Computed values

AgVW2O8 (space group C2/c) by PBE+U -> net spin moment 0.17 μ_B/atom
LiIrSc2 (space group Fm-3m) by PBEsol -> density ρ 7.110 g/cm³, mean nearest-neighbour (NN) spacing 2.799 angstrom, a-axis length 6.464 angstrom, mean Ir-site bond distance (CN = 8) 2.799 angstrom
cubic SrTiO3 by PBE+U (remark: doubtful) -> hole effective mass (harmonic mean over directions) 1.133 m_0
2H-SnS2 by PBE+D3(BJ) -> Hill-averaged shear modulus GH 23.54 GPa, VRH Young's modulus 58.13 GPa, elastic stiffness coefficient c11 127.6 GPa, elastic stiffness coefficient c12 33.10 GPa, elastic stiffness coefficient c13 14.13 GPa
RuSi2 (space group Fm-3m) by rSCAN -> atomic volume 14.9 Å³ per atom
BaCdBiF (space group P4/nmm), -2% uniaxial strain along [001] by PBE -> strain averaged over the two transverse directions 0.546 %
GaAlNAs (space group Pmc21) by PBE -> mean density of states in a window of roughly ±0.2 eV centred on EF 0.018 states/eV per atom
MnPtAs (space group F-43m) by PET-OMat-S (machine-learned potential) -> formation enthalpy -0.29 eV/atom
W2MoO9 (space group Cmmm) by PBE (remark: doubtful: it includes the strain energy of another functional's geometry) -> formation enthalpy -2.02 eV/atom
double perovskite La2NiRuO6 by r2SCAN -> net spin moment 0.00 μ_B/atom
Sc2InAlO6 (space group R3) by LDA -> calculated band gap 3.95 eV
MgCrSi (space group C2) by PBEsol -> density ρ 3.738 g/cm³, mean nearest-neighbour (NN) spacing 2.495 angstrom, a-axis length 4.716 angstrom, length of lattice vector b 9.513 angstrom, unit-cell edge length c 6.322 angstrom, angle β between the conventional lattice vectors a and c 101.1 deg
PbCl2 (space group Cmce), same cell size and shape as PbBr2 by rev-vdW-DF2 -> mean nearest-neighbour (NN) spacing 2.930 angstrom, mean Cl-site bond distance (CN = 3) 2.939 angstrom
BaAlSiH (space group P3m1) by rSCAN (remark: doubtful) -> hole effective mass (harmonic mean over directions) 0.799 m_0
Co4GeTi (space group P-6m2) by r2SCAN -> net spin moment 0.60 μ_B/atom
Sc2NiGa8 (space group P4/mmm) by PBE -> largest local spin magnetic moment μ_spin 0.000 μ_B
YMn3V3Ge6 (space group P6mm) by r2SCAN (remark: doubtful) -> formation enthalpy -0.38 eV/atom
Ce2GaSb4As (space group I4mm), -1.2% (001) biaxial strain by PBEsol -> mean density of states in a window of roughly ±0.2 eV centred on EF 0.917 states/eV per atom, energy relative to the unstrained structure 2.919 meV atom⁻¹, mean in-plane stress (negative in compression) -1.667 GPa
Li2AuSn (space group F-43m), +2.4% biaxial strain in the (111) plane by rev-vdW-DF2 -> atomic volume 18.3 Å³ per atom; vs lab value: unstrained Li2AuSn (F-43m): volume 16.68 Å³/atom (diffraction)
LaZn2 (space group Imma), P = 4 GPa by PBE -> mean density of states in a window of roughly ±0.2 eV centred on EF 0.651 states/eV per atom
Mn3Al (space group I4/mmm), +1% (001) biaxial strain by PBE -> mean density of states in a window of roughly ±0.2 eV centred on EF 0.940 states/eV per atom, mean Fermi speed 2.565 10⁵ m/s, spin polarization near EF -50.59 %, largest local spin magnetic moment μ_spin 2.525 μ_B
Li3SrAlTe4 (space group P-43m), +2% (001) biaxial strain by LDA -> electron band mass 0.30 m_0
NaLaTi2O6 (space group Cmmm) by PBEsol+U -> calculated band gap 2.06 eV
Li2PbZrSe4 (space group Pmm2) by PBE -> atomic volume 24.5 Å³ per atom
berlinite (AlPO4) (space group P3121), at 10 GPa by PBEsol -> volumetric strain -18.92 %
KSn3P3 (space group Pnma) by PET-MAD-S 1.6 (machine-learned potential) -> Hill-averaged shear modulus GH 14.12 GPa, VRH Young's modulus 34.42 GPa, νH 0.218, isotropic aggregate VP 3.148 km s⁻¹, transverse wave speed cT in a polycrystalline solid 1.889 km s⁻¹, θD^el 201.9 K
Ti2SiCN2 (space group P3m1) by PET-OMat-S (machine-learned potential) (remark: without LO-TO splitting) -> highest optical phonon frequency at Γ 748 cm⁻¹
SbB3N4 (space group Pmm2) by rev-vdW-DF2 -> density ρ 3.273 g/cm³, mean nearest-neighbour (NN) spacing 1.485 angstrom, a-axis length 2.640 angstrom, length of lattice vector b 6.535 angstrom, unit-cell edge length c 6.181 angstrom, mean Sb-site bond distance (CN = 3) 2.250 angstrom
FeNiBP (space group Pm), P = 6 GPa by PBEsol -> a-axis length 4.071 angstrom, length of lattice vector b 3.204 angstrom, unit-cell edge length c 5.660 angstrom, density ρ 7.039 g/cm³, mean nearest-neighbour (NN) spacing 2.039 angstrom, shortest P–neighbor distance in the first coordination shell 1.964 angstrom
In2Ga3AlN6 (space group P3m1) by PBE0 -> calculated lowest direct band-gap energy E_dir 3.099 eV
ScInAl2O6 (space group R3), same cell size and shape as ScGaAl2O6 by PBEsol -> mean nearest-neighbour (NN) spacing 1.889 angstrom, mean In-site bond distance (CN = 6) 2.165 angstrom
Al2TeSe (space group R3m) by LDA -> hole effective mass (harmonic mean over directions) 0.305 m_0, Hill-averaged shear modulus GH 16.81 GPa, VRH Young's modulus 42.22 GPa, elastic stiffness coefficient c11 86.97 GPa, elastic stiffness coefficient c12 22.51 GPa